Q: What does the study of a defect (r2SCAN, against HSE06's band edges, with one trapped carrier's self-interaction removed) give for a sodium-for-magnesium substitution (Na(Mg)) in MgPH (space group C2)?
A: The ΔEf of the defect at midgap under optimal growth conditions for its formation is 0.40 eV.

Task: estimate the r2SCAN+rVV10 result for PrC12Br2 (space group Immm).
Answer: shear modulus G 66 GPa and E-modulus 163 GPa

Q: What does r2SCAN meta-GGA give for Ti8VB18 (space group P6/mmm)?
A: The ΔEf is -1.1 eV/atom.

Task: estimate the r2SCAN meta-GGA result for the (310) surface of Na3SrNb4O12 (space group Im-3).
Answer: surface energy γ 1.3 J/m^2

Task: estimate the r2SCAN meta-GGA result for orthorhombic CaNbO3 (120).
Answer: surface energy γ 1.5 J/m^2

Q: What does r2SCAN+rVV10 give for Cs2PbSnTe4 (space group P-1)?
A: The cell volume per atom is 44 Å^3/atom.

Q: What does r2SCAN meta-GGA give for TaW7 (space group P4/mmm)?
A: The theoretical density is 18.90 g cm⁻³, the energy relative to competing phases is 2 meV per atom, the cohesive energy of the solid is 8.02 eV/atom and the density of states at the Fermi level is 0.31 per eV per atom.

Task: estimate the r2SCAN meta-GGA result for the (312) surface of Ni5AlSi (space group P4/mmm).
Answer: surface energy γ 2.2 J/m^2

Task: estimate the r2SCAN meta-GGA result for B2 TiCo (111) (space group Pm-3m).
Answer: work function 3.6 eV

Q: What does r2SCAN+rVV10 give for Cs3Bi5O9 (space group P31m)?
A: The cell volume per atom is 29 Å^3/atom.

Q: What does r2SCAN+U+rVV10 give for Na7Fe9O18 (001) (space group P-1)?
A: The ionization potential (IP) is 6.5 eV.

Task: estimate the r2SCAN meta-GGA result for alpha-B2O3 (space group P3_121).
Answer: net magnetic moment μ 0.0 μB per atom

Q: What does r2SCAN meta-GGA give for the (11-22) surface of CaAl2O4 (space group P63)?
A: The surface energy γ is 1.6 J/m^2.

Q: What does r2SCAN meta-GGA give for Ni2PtGa3 (110) (space group Cmmm) (treated as non-magnetic)?
A: The surface energy γ is 1.6 J/m^2.

Q: What does r2SCAN meta-GGA give for Mn2InN (space group Cmcm)?
A: The cell volume per atom is 15 Å^3/atom.

Task: estimate the r2SCAN meta-GGA result for CoNi5Sn2 (space group Amm2).
Answer: net magnetic moment μ 0.0 μB per atom

Task: estimate the HSE06 hybrid DFT result for Cu2ZnSiTe4 (space group Pmn2_1).
Answer: cell volume per atom 27 Å^3/atom

Q: What does r2SCANh give for La16YIr15O48 (space group P-1)?
A: The net magnetic moment μ is 0.0 μB per atom.

Q: What does r2SCAN meta-GGA give for Li2Si2O5 (space group Pbcn)?
A: The shear modulus G is 51 GPa and the E-modulus is 125 GPa.
Experimentally, Li2Si2O5 (Ccc2) has a Young's modulus of 122 GPa (polycrystal, 295 K, ultrasonic resonance). Experimentally, Li2Si2O5 (amorphous) has a shear modulus of 30 GPa.

Task: estimate the r2SCAN meta-GGA result for Cs2Zr27Bi18N18 (space group C2/m).
Answer: calculated electronic band gap 0.0 eV

Task: estimate the r2SCAN meta-GGA result for KTlLa4O4Te3 (space group C2/m).
Answer: elongation of the Wulff polyhedron 1.06, flatness of the equilibrium crystal shape 4.87, area fraction of the dominant facet family in the Wulff shape 69 %, ⟨γ⟩_Wulff 0.28 J/m^2, 5 nm particle formation energy -2.608 eV/atom and ECS sphericity 0.62

Task: estimate the r2SCAN meta-GGA result for ZnZrF6 (space group R-3).
Answer: ΔEf -3.5 eV/atom

Task: estimate the HSE06 hybrid DFT result for Li4Zn3S5 (space group I-4m2).
Answer: calculated electronic band gap 3.4 eV

Q: What does r2SCAN meta-GGA give for LiPr2Ni2 (space group Cmmm)?
A: The theoretical density is 5.85 g cm⁻³, the energy relative to competing phases is 22 meV per atom and the density of states at the Fermi level is 0.59 per eV per atom.